Simulation summary

Task: estimate the GFN1-xTB (tight binding) result for Sn2Si4CGe5 in P1 (remark: without LO-TO splitting).
Answer: maximum zone-center phonon frequency (no LO-TO splitting) 710 cm^-1

Q: What does DFT-PBEsol give for CsPbCl₃ in R3m, No. 160 ((0001)-plane biaxial strain: +0.5%) (remark: without LO-TO splitting)?
A: The maximum zone-center phonon frequency (no LO-TO splitting) is 137 cm^-1.

Task: estimate the DFT-r2SCAN result for rock salt LiCl in Fm3̄m, No. 225 ((001)-plane biaxial strain: +2%) (remark: without LO-TO splitting).
Answer: maximum zone-center phonon frequency (no LO-TO splitting) 230 cm^-1
Experimentally, LiCl (Fm-3m) has a highest zone-centre phonon of 201 cm⁻¹ (film, far-infrared transmission).

Q: What does GFN1-xTB (tight binding) give for ordered AgCl₀.₆I₀.₄ in Immm, No. 71 (remark: without LO-TO splitting)?
A: The maximum zone-center phonon frequency (no LO-TO splitting) is 183 cm^-1.

Task: estimate the SevenNet-0 (machine-learned potential) result for RbCuVN₂ in P4̄m2, No. 115 (remark: without LO-TO splitting).
Answer: maximum zone-center phonon frequency (no LO-TO splitting) 376 cm^-1

Task: estimate the DFT-PBEsol result for L12 CuNi₃ (remark: without LO-TO splitting).
Answer: maximum zone-center phonon frequency (no LO-TO splitting) 294 cm^-1

Task: estimate the GFN1-xTB (tight binding) result for Ga₄Al₃As₆Bi in I4̄m2, No. 119 (remark: without LO-TO splitting).
Answer: maximum zone-center phonon frequency (no LO-TO splitting) 326 cm^-1

Task: estimate the DFT-r2SCAN result for CaSeO₄ in Cmcm, No. 63 (keeping the CaSO₄ lattice) (remark: without LO-TO splitting).
Answer: maximum zone-center phonon frequency (no LO-TO splitting) 946 cm^-1

Q: What does PET-OMat-S (machine-learned potential) give for Ta₅NbN₆ in Cm, No. 8 (remark: without LO-TO splitting)?
A: The maximum zone-center phonon frequency (no LO-TO splitting) is 669 cm^-1.

Task: estimate the SevenNet-0+D3(BJ) (machine-learned potential) result for Mg₂Cd₂Zn₃Te₇ in R3m, No. 160 (remark: without LO-TO splitting).
Answer: maximum zone-center phonon frequency (no LO-TO splitting) 276 cm^-1

Q: What does PET-MAD-S 1.6 (machine-learned potential) give for ordered GaP₀.₅Sb₀.₅ in P4̄m2, No. 115 ((001) in-plane biaxial strain of +1.5%, no out-of-plane cell relaxation) (remark: without LO-TO splitting)?
A: The maximum zone-center phonon frequency (no LO-TO splitting) is 313 cm^-1.

Task: estimate the Stillinger-Weber (force field) result for tiemannite (HgSe) ((111)-plane biaxial strain: -1.2%) (remark: without LO-TO splitting).
Answer: maximum zone-center phonon frequency (no LO-TO splitting) 220 cm^-1
When unstrained HgSe (F-43m) is measured, the highest zone-centre phonon is 133 cm⁻¹ (90 K, Raman scattering).